With B1WC, we obtain for AlAgSiTe₄ in I-4, tetragonal (+2.4% axial strain in the [001] direction) a calculated smallest valence-to-conduction band gap at the same k-point of 2.439 eV, a strain energy of 1.731 meV per atom and a σ_uniaxial (tensile > 0) of 0.836 GPa.
With HSE06, we obtain for C₃H₆CrN₂O₆ in P2₁/m, monoclinic a calculated smallest valence-to-conduction band gap at the same k-point of 2.876 eV.
Measurements on unstrained CdF2 (Fm-3m) find a smallest direct gap of 8.4 eV. With HSE06, we obtain for CdF2 in Pnma (+3% biaxial strain in the (010) plane, other dimensions held) a calculated smallest valence-to-conduction band gap at the same k-point of 4.897 eV, a strain energy of 9.798 meV per atom and an avg. in-plane stress (+ = tension) of 4.178 GPa.
With LDA, we obtain for C₂N₄O₄S₃ in C2/c, monoclinic ((001) in-plane biaxial strain of -2%) a calculated smallest valence-to-conduction band gap at the same k-point of 1.767 eV.
With HSE06, we obtain for Bi₂AcLi₂Ag in P-3m1, trigonal (with the lattice vectors of NaLi₂AcBi₂) a calculated smallest valence-to-conduction band gap at the same k-point of 0.677 eV.
With HSE06+D3(BJ), we obtain for C5H6N2O5 in P-1 (+2.4% biaxial strain in the (001) plane, other dimensions held) a calculated smallest valence-to-conduction band gap at the same k-point of 3.771 eV and a hole effective mass (harmonic mean over directions) of 2.184 m₀.
With PBEsol+D3(BJ), we obtain for BiSeO in I4/mmm, tetragonal a calculated smallest valence-to-conduction band gap at the same k-point of 0.501 eV.
Calculations on Ti3Pt3Ge2Si in Imm2 (+0.8% biaxial strain in the (001) plane) with HSE06 yield a calculated smallest valence-to-conduction band gap at the same k-point of 1.781 eV.
With rev-vdW-DF2, we obtain for CCl₂F₂ in Fdd2, orthorhombic (under an applied pressure of 1 GPa) a calculated smallest valence-to-conduction band gap at the same k-point of 5.343 eV.
Calculations on layered hexagonal MoMgN₂ ([11-20] axis strained by +1%, remaining dimensions unchanged) with HSE06 yield a calculated smallest valence-to-conduction band gap at the same k-point of 2.377 eV, a hole effective mass (harmonic mean over directions) of 0.411 m₀, a strain energy of 1.663 meV per atom and a σ_uniaxial (tensile > 0) of 5.840 GPa.
With HSE06+D3(BJ), we obtain for CO₂ in P4₂/mnm, tetragonal (under an applied pressure of 1.5 GPa) a calculated smallest valence-to-conduction band gap at the same k-point of 9.128 eV and a hole effective mass (harmonic mean over directions) of 2.444 m₀.
Calculations on AuBa₂O₂I in R-3m, rhombohedral with HSE03 yield a calculated smallest valence-to-conduction band gap at the same k-point of 3.222 eV.
Experimentally, B6As (R-3m) has a smallest direct gap of 3.46 eV (film, room-temperature spectroscopic ellipsometry). With HSE06@PBE, we obtain for B₆As in R-3m, rhombohedral (+1.5% [0001]/[11-20] shear strain) a calculated smallest valence-to-conduction band gap at the same k-point of 3.532 eV.
With r²SCAN+rVV10, we obtain for C3H6O in P21/c a calculated smallest valence-to-conduction band gap at the same k-point of 3.923 eV.
Experimentally, unstrained WO3 (P21/c) has a smallest direct gap of 3.5 eV (direct optical gap, photoelectrochemical). With HSE06, we obtain for hexagonal WO3 in P6/mmm (+2% biaxial strain in the (11-20) plane) a calculated smallest valence-to-conduction band gap at the same k-point of 2.382 eV, a strain energy of 18.65 meV per atom and an avg. in-plane stress (+ = tension) of 10.06 GPa.
In experiments on unstrained TiO2 (anatase, I41/amd), the smallest direct gap is 3.5 eV. Calculations on anatase (TiO₂) (+2.25% [001]/[110] shear strain) with GFN1-xTB (tight binding) yield a calculated smallest valence-to-conduction band gap at the same k-point of 1.797 eV.